M08-HX gives NaBSe2 in #122 (at the lattice parameters of AgBSe2) a computed smallest direct gap of 5.413 eV. SOGGA predicts that RbBrF2 in #166 has a formation energy of -1.82 eV per atom. r²SCAN predicts that Cr5Mo2 in I4/mmm has a density of states within about 0.2 eV of the Fermi level of 0.697 states/eV per atom. TASK predicts that CaCoF5 in #12 has a computed smallest direct gap of 1.051 eV. r²SCAN predicts that Al4CN2Se in #121 has a computed smallest direct gap of 0.903 eV. SCAN+rVV10 predicts that Zr2N2O in I4/mmm (+3% biaxial strain in the (100) plane) (remark: doubtful) has a mean electron effective mass of 0.41 electron masses. r²SCAN+SOC predicts that Nb2Mo5W5 in P2/c (+0.5% biaxial strain in the (001) plane) has a density of states within about 0.4 eV of the Fermi level of 0.453 states/eV per atom. rMS-RPBEl predicts that La2Sc4As2S in Cm has a density of states within about 0.2 eV of the Fermi level of 0.898 states/eV per atom. Experimentally, unstrained CsAuBr3 (distorted perovskite, I4/mmm) has an optical gap of 1.6 eV (optical reflectivity). HSE06@PBE predicts that tetragonal CsAuBr3 perovskite ((001) plane strained biaxially by -2.4%, remaining dimensions unchanged) has a computed band gap of 0.74 eV. MS2 predicts that HfZr2TiO8 in C222 (-1.5% biaxial strain in the (010) plane) has a computed smallest direct gap of 3.579 eV. GGA-PBEsol predicts that Y2Ni3MnGe4 in P-4m2 has a volume of 15.7 Å³ per atom. HSE06+D3(BJ) gives CuS2TaO7 in #63 a computed smallest direct gap of 2.282 eV and a median energy of the optical transitions of 9.240 eV. r²SCAN gives RbGdSeS in #10 a volume of 29.8 Å³ per atom. In experiments on Ge (P63/mmc), the highest zone-centre phonon is 299 cm⁻¹ (4-layer polytype, powder, Raman). GGA-PBEsol predicts that hexagonal-diamond Ge in P63/mmc (remark: without LO-TO splitting) has a highest zone-center phonon frequency of 285 cm⁻¹. HSE predicts that LaRu12 in #139 (at the lattice parameters of LaFe12) has a density of states within about 0.4 eV of the Fermi level of 0.804 states/eV per atom. GGA-PBEsol gives Y2ScNi9 in #166 (under 3 GPa) a density of states within about 0.4 eV of the Fermi level of 0.982 states/eV per atom, a spin polarisation near the Fermi level of -2.36 % and a largest spin moment on one atom of 0.036 μB.